{"compound": "Na₃LuBr₆", "space_group": "R3, rhombohedral", "method": "GGA-PBEsol", "volume [Å³/atom]": 29.9}
{"compound": "Ca2LaTaO6", "space_group": "R-3", "method": "r²SCAN", "calculated band gap [eV]": 4.31}
{"compound": "CdHgZn₂Te₄", "space_group": "I4̄, tetragonal", "method": "GGA-PBEsol", "elastic Debye temperature [K]": 180.9}
{"compound": "ScBa2TaO6", "space_group": "Amm2", "method": "LDA", "calculated band gap [eV]": 1.39, "experimental value": "ScBa2TaO6 (Fm-3m): band gap 4.66 eV (powder, diffuse reflectance)"}
{"compound": "GeHf3C3Sn", "space_group": "Amm2", "method": "r²SCAN", "energy of formation [eV/atom]": 0.15}
{"compound": "In5GaP4Sb2", "space_group": "C222", "system": "+1% uniaxial strain along [010]", "method": "r²SCAN", "remark": "without LO-TO splitting", "top optical phonon [cm-1]": 326}
{"compound": "ZrGe (zirconium monogermanide)", "space_group": "Cmcm, orthorhombic", "method": "HSE12", "remark": "without LO-TO splitting", "top optical phonon [cm-1]": 261}
{"compound": "CdGa2Se2Te2", "space_group": "C2", "method": "r²SCAN", "calculated band gap [eV]": 1.54}
{"compound": "Hf₂Zr₂N₃", "space_group": "I4/mmm, tetragonal", "system": "at the lattice parameters of Hf₂Nb₂N₃", "method": "optPBE-vdW", "calculated band gap [eV]": 0.00}
{"compound": "Ta₅VC₆", "space_group": "P3̄m1, trigonal", "method": "GGA-PBEsol", "bulk modulus [GPa]": 337}
{"compound": "RuAlCl₆", "space_group": "R3̄m, rhombohedral", "method": "LDA", "remark": "not the ground state", "largest spin moment on one atom [μB]": 0.716}
{"compound": "ordered InSe₀.₇₅S₀.₂₅", "space_group": "R3m, rhombohedral", "system": "+0.5% uniaxial deformation along [112̄0]", "method": "HSE06+D3(BJ)", "lowest optical phonon at the zone centre (negative if imaginary) [cm⁻¹]": 22.66}
{"compound": "Ga₄S₄TeSe", "space_group": "Imm2, orthorhombic", "system": "at the lattice parameters of Al₄S₄TeSe", "method": "r²SCAN", "calculated smallest direct gap [eV]": 2.530}
{"compound": "gamma-molybdenum monocarbide", "space_group": "P6̄m2, hexagonal", "system": "+1% biaxial strain parallel to (0001)", "method": "AM05", "volume [Å³/atom]": 10.3}
{"compound": "NaCaTeI", "space_group": "R3m", "method": "WC", "energy of formation [eV/atom]": -1.46}
{"compound": "WGe₃O₈", "space_group": "Immm, orthorhombic", "method": "GGA-PBEsol", "remark": "doubtful: the cell and its end members may not have kept one structure", "energy of mixing from GeO2 and WO2 in the P42/mnm structure [meV/atom]": 71.35}